Simulation summary

1. PdSe in P42/m: DFT (r2SCAN) bulk modulus B 103 GPa
2. LaBiSe in P4/nmm: r2SCAN+rVV10 bulk modulus B 65 GPa
3. CuGe12Si16P3 in P1: DFT (r2SCAN) bulk modulus B 86 GPa
4. Zn2MnTa2O8 in C2/c: r2SCAN+U bulk modulus B 146 GPa
5. InSb3F18 in P-3c1: DFT (r2SCAN) bulk modulus B 14 GPa
6. Ba3Ho4O9 in R32: r2SCAN+rVV10 bulk modulus B 119 GPa
7. LaAgF4 in P3: DFT (r2SCAN) bulk modulus B 81 GPa
8. Zr2Fe3Al in P63/mmc: DFT (r2SCAN) bulk modulus B 129 GPa
9. CdGaON in Pca21: DFT (r2SCAN) bulk modulus B 149 GPa
10. Ni2Se in Cmcm: DFT (r2SCAN) bulk modulus B 35 GPa
11. CuHg2AlTe4 in I-4: r2SCAN+rVV10 bulk modulus B 50 GPa
12. Pd8Ga2Te in P4/mmm: DFT (r2SCAN) bulk modulus B 157 GPa
13. Sr2Mg(BO3)2 in C2/m: r2SCAN+rVV10 bulk modulus B 114 GPa
14. Ta2Be3Al in P63/mmc: DFT (r2SCAN) bulk modulus B 174 GPa
15. double perovskite La2NiIrO6: r2SCAN+U bulk modulus B 172 GPa
16. Li4Sc2O5 in Cmmm: DFT (r2SCAN) bulk modulus B 133 GPa
17. Ag2HfSe2S in Cmc21: r2SCAN+rVV10 bulk modulus B 40 GPa
18. PdRhO2 in R-3m: DFT (r2SCAN) bulk modulus B 198 GPa
19. MgAl2SiN4 in Pmn21: DFT (r2SCAN) bulk modulus B 199 GPa
20. ZrSiS in P4/nmm: DFT (PBEsol) bulk modulus B 141 GPa [experimental value: bulk modulus 141 GPa (tetragonal PbFCl-type, high-pressure synchrotron XRD)]
21. ordered Sb2TeSe0.5S1.5 in Pmc21: r2SCAN+rVV10 bulk modulus B 30 GPa
22. PtGeS in Pca21: DFT (r2SCAN) bulk modulus B 147 GPa
23. Cs3BAs2 in C2/c: DFT (r2SCAN) bulk modulus B 15 GPa
24. polar orthorhombic ZrO2: DFT (r2SCAN) bulk modulus B 205 GPa [experimental value: ZrO2 (P21/c): bulk modulus 159 GPa (powder, 298 K, synchrotron X-ray diffraction under hydrostatic pressure)]
25. Ca7Ni12VO32 in P1: r2SCAN+U bulk modulus B 136 GPa
26. ZnTiNb2O8 in C2/c: DFT (r2SCAN) bulk modulus B 180 GPa
27. CaNi2Ge in P63/mmc: DFT (r2SCAN) bulk modulus B 82 GPa
28. ScMg2Pt in Cmcm: DFT (r2SCAN) bulk modulus B 80 GPa
29. PdCu2 in I4/mmm: DFT (r2SCAN) bulk modulus B 171 GPa
30. AuCu3-type YIn3: DFT (PBEsol) bulk modulus B 63 GPa
31. BaMgSn2 in Pnma: DFT (r2SCAN) bulk modulus B 36 GPa
32. RbAg3Cd2 in P6/mmm: DFT (r2SCAN) bulk modulus B 45 GPa